Experimentally, unstrained InAs (F-43m) has a highest zone-centre phonon of 214.8 cm⁻¹. At the GGA-PBEsol level, rock-salt indium arsenide (-2% biaxial strain in the (001) plane) (remark: without LO-TO splitting) shows a top zone-centre optical mode of 151 cm⁻¹.

According to r2SCAN meta-GGA, Rb2RuBr6 (Fm-3m) (remark: doubtful: the run may have ended in a false, metastable or unconverged electronic or spin state) has a lowest Γ-point phonon frequency excluding acoustic modes (imaginary reported as negative) of -136.2 cm⁻¹.

According to GGA-PBEsol, Hg8S7Se (P3m1) has a lowest Γ-point phonon frequency excluding acoustic modes (imaginary reported as negative) of 13.92 cm⁻¹, an average lattice thermal conductivity at room temperature of 1.027 W/m·K, a lattice thermal conductivity perpendicular to the c axis at room temperature of 0.958 W/m·K, a lattice thermal conductivity parallel to c (300 K) of 1.167 W/m·K and an average lattice thermal conductivity of the isotopically pure crystal at room temperature of 1.030 W/m·K.

According to r2SCAN meta-GGA, Y2RuNiZn (Imm2) (-2% biaxial strain in the (001) plane) has a calculated band gap of 0.00 eV.

Experiment gives AsCuSe (Pbcn) a density of 5.5 g/cm³ (single crystal, measured density). According to r2SCAN meta-GGA, AsCuSe (P-3m1) has a unit-cell parameter a of 3.919 angstrom, a unit-cell edge length c of 9.688 angstrom, a ρ_calc of 5.604 g/cm³ and a mean nearest-neighbour distance of 2.351 angstrom.

According to OFR2, ScAl2Si (I-4m2) has a density of states N(E) averaged over approximately EF ± 0.2 eV of 0.342 states/eV per atom and a Fermi velocity averaged over the Fermi surface of 6.386 10⁵ m/s.

According to GGA-PBEsol, Y4FeRuNi2 (I4/mmm) has a volume of 18.4 Å3/atom.

According to HSE06 hybrid DFT, MAX-phase InNZr2 (+1.5% biaxial strain in the (0001) plane) has a calculated band gap of 0.00 eV.

At the r2SCAN meta-GGA level, BrCaI2K (Cmcm) shows a volume of 37.8 Å3/atom.

At the HSE06 hybrid DFT level, Ti4Al (I4/m) shows a calculated band gap of 0.00 eV.

According to MACE-MPA-0 (machine-learned potential), C2HfSn3Zr4 (Fmmm) (remark: without LO-TO splitting) has a top zone-centre optical mode of 620 cm⁻¹.

According to r2SCAN meta-GGA, LiSn2I5 (C2) (remark: without LO-TO splitting) has a top zone-centre optical mode of 219 cm⁻¹.